Computed values

| crystal | symmetry | system | functional | result | expt. |
|---|---|---|---|---|---|
| Ba2P2Se6 | P21/c | - | r2SCAN+rVV10 | calculated density 4.70 g/cm³; formation energy with respect to competing phases -72 meV/atom; atomisation energy per atom 3.99 eV per atom | - |
| Sn3Te | P4/mmm | - | the bands' velocities (r2SCAN, with PBEsol's spin-orbit correction) | plasma frequency (r2SCAN, with any SOC correction) 6.36 eV | - |
| zinc blende CdS | - | - | r2SCAN | aa component of the lattice thermal conductivity tensor at 300 K (BTE with r2SCAN force constants) 15.21 W/mK; component of the lattice thermal conductivity tensor along b at 300 K (DFT-r2SCAN, BTE) 15.21 W/mK; κ_ph ∥ c (300 K, BTE, r2SCAN) 15.21 W/mK; cutoff MFP giving half of the total lattice thermal conductivity at 300 K by the BTE with the r2SCAN meta-GGA 174.3 nm; average lattice thermal conductivity κ_L at 300 K without isotope scattering (Boltzmann transport equation, r2SCAN) 16.04 W/mK; four-phonon (4ph) share of scattering among the phonons responsible for heat transport at 300 K from the Peierls–Boltzmann equation in r2SCAN 32.3 % | CdS (greenockite, P63mc): thermal conductivity = 14 W/(m K) (in the basal plane); CdS (phase not stated): thermal conductivity = 0.2 W/(cm K), or 20 W/(m K) (along c, 300 K, lattice part) |
| monoclinic sodium neodymium bromide (NaNdBr4) | P2/c, no. 13 | (010) facet | r2SCAN+rVV10 | γ_surf 0.22 J/m^2 | - |
| monoclinic Ge5Te6 | C2/m, no. 12 | - | r2SCAN+D4 | E_f 0.00 eV per atom | - |
| B2 FeCo | Pm-3m | - | r2SCAN | elastic shear modulus 119 GPa; elastic modulus (E) 297 GPa | - |
| ScAl2CON | R-3m | - | r2SCAN with independent particles and HSE06's gap | spread in the absorption edge across light polarizations 0.04 eV; independent-particle electronic dielectric constant 6.00; photovoltaic efficiency limit for an absorber thickness of 500 nm 2.9 %; α at λ = 589 nm 0.01 per μm | - |
| monoclinic GeV3O9 | Cc, no. 9 | - | HSE06, on the structure from r2SCAN+U | ion-clamped dielectric constant 4.14 | - |
| orthorhombic calcium platinum oxide (Ca2PtO4) | Pbam, no. 55 | - | HSE06 | magnetic moment 0.00 Bohr magnetons per atom | - |
| tetragonal Ga4SnSb2Te(121) | I-4, no. 82 | - | r2SCAN | γ_surf 0.58 J/m^2 | - |
| hexagonal intermetallic MoRu3 | P-6m2, no. 187 | - | r2SCAN | elastic shear modulus 151 GPa; elastic modulus (E) 390 GPa | - |
| orthorhombic vanadium chromium silicide (V12CrSi3) | Pmmm, no. 47 | (114) facet | r2SCAN | electron work function 4.01 eV | - |
| Na2ZnSe2 | Ibam | - | r2SCAN+rVV10 | computed band gap 2.54 eV | band gap = 2.9 eV (powder, diffuse reflectance) |
| rhombohedral ordered AlAs0.5P0.5 | R3m, no. 160 | - | strained cells' stresses (r2SCAN) | input longitudinal modulus for the AMSET calculation 147 GPa | - |
| hexagonal Pr2NI | P63/mmc, no. 194 | - | r2SCAN | E_f -1.41 eV per atom | - |
| monoclinic sodium gallium germanide (Na5GaGe2) | P21/m, no. 11 | - | r2SCAN | bulk modulus 22 GPa | - |
| Al2CS | P-3m1 | element: C | an NMR calculation (GIPAW in r2SCAN-L, calibrated on measured shifts) | mean δ(¹³C) 39.4 ppm | - |
| Y2MgGa2 | P4/mbm | - | r2SCAN | London magnetic penetration depth of the defect-free crystal (r2SCAN plus any SOC correction) 72 nm; ξ_0 (clean limit, r2SCAN + any SOC correction) 1778 nm; electron–phonon coupling constant times mean square phonon energy (r2SCAN, including any spin–orbit correction) 110 meV²; logarithmic average phonon frequency ω_log in r2SCAN, including any spin-orbit correction 15.1 meV | - |
| orthorhombic ordered MgSe0.8S0.2(100) | Cmc21, no. 36 | - | r2SCAN | γ_surf 0.53 J/m^2 | - |
| MgZn2S3 | Cmc21 | - | G0W0@r2SCAN (with r2SCAN's spin-orbit coupling added) | computed direct bandgap E_g,dir (G0W0 with SOC) 4.37 eV; lowest direct bandgap relative to the fundamental bandgap (one-shot GW with spin-orbit interaction) 0.00 eV | - |
| InSn2S4 | Cmmm | (201) surface | r2SCAN+rVV10 | γ_surf 0.38 J/m^2 | - |
| Ag2GeTeS2 | Cc | (110) surface | r2SCAN | γ_surf 0.26 J/m^2 | - |
| tetragonal intermetallic Fe3Co | P4/mmm, no. 123 | double counting: fixed, kelvin: 600, wavelength: 250 | r2SCAN+DMFT at 600 K with a fixed double counting | E_g from paramagnetic DMFT optics 0.0 eV; DMFT reflectance at 250 nm 49 %; α(250 nm) from DMFT 120.7 per μm; ∫σ_DMFT(ω)dω/∫σ_band(ω)dω for ħω below 0.5 eV 61 %; α_sol (flat metal surface, DMFT) 28 %; DMFT-calculated visible light transmission (VLT) through a 10 nm metal layer 18 % | - |
| SrZnSe2 | Pmn21 | - | r2SCAN+rVV10 | magnetic moment 0.00 Bohr magnetons per atom | - |